| crystal | space group | system | expt. | method | result |
|---|---|---|---|---|---|
| Y2TaNbO8 | C2 | neutral O interstitial, 24-atom cell | - | HSE03 | calculated widest gap near the Fermi level 4.536 eV; calculated gap between filled and empty levels 4.536 eV |
| ordered In0.5Ga0.5N | No. 115 | - | In0.5Ga0.5N (alloy, wurtzite, P63mc): band gap 1.75 eV (film, 295 K, optical absorption) | HSE06@PBE | calculated widest gap near the Fermi level 1.371 eV; calculated gap between filled and empty levels 1.371 eV |
| cubic SrF2 | No. 225 | - | - | HSE06@PBE | calculated widest gap near the Fermi level 9.033 eV; calculated gap between filled and empty levels 9.033 eV |
| GaInS3 | No. 161 | - | GaInS3 (P61): band gap 2.73 eV (imaging spectroscopic ellipsometry) | r2SCAN+rVV10 | calculated widest gap near the Fermi level 0.894 eV; calculated gap between filled and empty levels 0.894 eV |
| matlockite (PbFCl) | - | selenium replacing chlorine (Se_Cl), 1/8 substitution | undoped PbFCl (P4/nmm): band gap 5.2 eV (single crystal, reflection spectroscopy) | PBEsol | calculated widest gap near the Fermi level 2.373 eV; calculated gap between filled and empty levels 0.150 eV |
| Hg6Si2O7 | No. 12 | - | - | GLLB-SC | calculated widest gap near the Fermi level 2.256 eV; calculated gap between filled and empty levels 2.256 eV |
| Mg4Na4Sb3P | No. 8 | - | - | HSE06 | calculated widest gap near the Fermi level 1.146 eV; calculated gap between filled and empty levels 1.146 eV |
| KFeS2 | C2/c | Se substituting for S, 1 in 16 | undoped KFeS2 (C2/c): band gap 0.35 eV | PBE0 | calculated widest gap near the Fermi level 3.326 eV; calculated gap between filled and empty levels 3.326 eV; largest spin moment on one atom 3.545 μB |
| ordered Ge1.5Si1.5N4 | No. 44 | - | - | r2SCAN | calculated widest gap near the Fermi level 2.722 eV; calculated gap between filled and empty levels 2.722 eV |
| GeSi2N4 | No. 9 | - | - | HSEsol | calculated widest gap near the Fermi level 4.616 eV; calculated gap between filled and empty levels 4.616 eV |
| Sc3Al2N5 | C2/m | - | - | PBEsol | calculated widest gap near the Fermi level 0.370 eV; calculated gap between filled and empty levels 0.370 eV |
| SrMg2N2 | P-3m1 | - | - | PBE+D3(BJ) | calculated widest gap near the Fermi level 1.710 eV; calculated gap between filled and empty levels 1.710 eV |
| InGaAl2P4 | Pm | neutral Al-on-In antisite, 32-atom cell | - | HSE06@PBE | calculated widest gap near the Fermi level 2.171 eV; calculated gap between filled and empty levels 2.171 eV |
| sillimanite (Al2SiO5) | - | neutral oxygen vacancy defect (Vac_O) (next to 1 Si), 32 atoms/cell | undoped Al2SiO5 (Pnma): band gap 9.1 eV (single crystal, XPS valence edge plus core-level electron energy loss onset) | HSE06@PBE | calculated widest gap near the Fermi level 4.961 eV; calculated gap between filled and empty levels 4.961 eV |
| ordered Si0.5Ge2.5N4 | No. 6 | neutral germanium vacancy defect (Vac_Ge) (site 4 of 5), 42 atoms/cell | - | optB86b-vdW | calculated widest gap near the Fermi level 1.726 eV; calculated gap between filled and empty levels 0.000 eV |
| GeSi3 | R-3m | - | - | GFN1-xTB (tight binding) | calculated widest gap near the Fermi level 0.447 eV; calculated gap between filled and empty levels 0.447 eV |